## In4TeSe2S (P3m1, #156)
PBE+D3(BJ) results
density: 5.349 g/cm³
mean distance to the nearest neighbour: 2.680 Å
lattice constant a: 4.070 Å
lattice constant c: 16.81 Å
mean distance from the In site to its 4 nearest neighbours: 2.710 Å

## Pb2Si2CGe3 (Cmm2, #35)
LDA results
density: 6.639 g/cm³
mean distance to the nearest neighbour: 2.251 Å
lattice constant a: 7.950 Å
lattice constant b: 15.72 Å
lattice constant c: 5.606 Å

## fluorite-type strontium chloride, -1% biaxial strain in the (001) plane
PBEsol results
density: 3.242 g/cm³
mean distance to the nearest neighbour: 2.976 Å
shortest distance from Sr to its first shell of neighbours: 2.976 Å
longest distance from Sr to its first shell of neighbours: 2.976 Å
strain normal to the (001) plane: 0.579 %
measured: unstrained SrCl2 (cubic, Fm-3m): density = 3.05 g/cm³

## HfMo2IrO8 (C2/m)
PBE results
density: 8.143 g/cm³
mean distance to the nearest neighbour: 2.007 Å
lattice constant a: 9.454 Å
lattice constant b: 6.279 Å
lattice constant c: 4.745 Å
β of the conventional cell: 90.06 °

## PSbO4 (Cmmm, #65)
PBEsol results
density: 5.545 g/cm³
mean distance to the nearest neighbour: 1.798 Å
lattice constant a: 6.801 Å
lattice constant b: 6.857 Å
lattice constant c: 2.784 Å
mean distance from the Sb site to its 6 nearest neighbours: 2.261 Å
measured: PSbO4 (P21/m): density = 4.45 g/cm³ (X-ray density)

## MoSn3S8 (R-3m, #166)
PBEsol results
density: 4.327 g/cm³
mean distance to the nearest neighbour: 2.485 Å
lattice constant a: 7.339 Å
lattice constant c: 17.49 Å
mean distance from the Mo site to its 6 nearest neighbours: 2.410 Å

## CdZnSSe (Pmm2, #25)
PBE results
density: 4.877 g/cm³
mean distance to the nearest neighbour: 2.460 Å
lattice constant a: 4.069 Å
lattice constant b: 4.117 Å
lattice constant c: 5.871 Å
mean distance from the Cd site to its 6 nearest neighbours: 3.075 Å

## double perovskite strontium nickel molybdate (I4/m, #87)
PBE results
remark: not the ground state
density: 5.705 g/cm³
mean distance to the nearest neighbour: 2.078 Å
lattice constant a: 5.571 Å
lattice constant c: 7.986 Å
mean distance from the Mo site to its 6 nearest neighbours: 1.930 Å
measured: a = 5.549, c = 7.896 Å (diffraction)